{"compound": "ferroelectric tin hexathiohypodiphosphate", "method": "r2SCAN+D3", "volume per atom [Å³/atom]": 23.3, "observed": "volume 22.86 Å³/atom (diffraction)"}